GeSe2 (I-42d), Te substituting for Se, 1 in 32; HSE06 hybrid DFT; calculated max. energy gap near EF 2.487 eV; calculated electronic gap between occupied and empty levels 2.487 eV; vs observed: undoped GeSe2 (P21/c): band gap = 2.74 eV (at an unstated temperature)
rutile GeO2 (P42/mnm), B_{Ge}, doped with 25% boron; HSE06 hybrid DFT; calculated max. energy gap near EF 2.217 eV; calculated electronic gap between occupied and empty levels 0.000 eV; total magnetic moment per cell 1 Bohr magnetons; largest local spin magnetic moment μ_spin 0.425 Bohr magnetons; vs observed: undoped GeO2 (rutile, P42/mnm): band gap = 4.6 eV
Li2MnTeO6 (C2), neutral Te_{Li} (6-fold site), supercell of 30 atoms; DFT (PBEsol) (remark: doubtful); calculated max. energy gap near EF 0.610 eV
Pb3S2Se (C2/c); EV93; calculated max. energy gap near EF 0.891 eV; calculated electronic gap between occupied and empty levels 0.891 eV
SrPbTeO6 (P312), neutral O interstitial, 27-atom cell; SCAN+rVV10; calculated max. energy gap near EF 1.693 eV; calculated electronic gap between occupied and empty levels 1.693 eV
CaWO4 (C2/c), neutral W_{i}, supercell of 24 atoms; HSE06 hybrid DFT (remark: doubtful); calculated max. energy gap near EF 2.179 eV
Mg3Sn2ZnO6 (Pm); RS-DDH; calculated max. energy gap near EF 3.310 eV; calculated electronic gap between occupied and empty levels 3.310 eV
Cd4SSeTe2 (Pmm2), neutral v_{Te}, supercell of 32 atoms; r2SCAN+D3(BJ); calculated max. energy gap near EF 1.270 eV; calculated electronic gap between occupied and empty levels 1.270 eV
Ta2NbVO10 (Amm2); HSE06 hybrid DFT; calculated max. energy gap near EF 3.478 eV; calculated electronic gap between occupied and empty levels 3.478 eV
ordered Ga0.625Al0.375Sb (Amm2), B_{Al} (site 2 of 2), sublattice concentration 1/6; r2SCAN0; calculated max. energy gap near EF 1.604 eV; calculated electronic gap between occupied and empty levels 1.604 eV
YSc6N7 (Immm), As_{N} (site 4 of 4), sublattice concentration 1/14; HSE06 hybrid DFT; calculated max. energy gap near EF 0.444 eV; calculated electronic gap between occupied and empty levels 0.444 eV
NaScBi2O6 (R3), neutral O_{i}, supercell of 30 atoms; HSE06 hybrid DFT; calculated max. energy gap near EF 2.015 eV; calculated electronic gap between occupied and empty levels 2.015 eV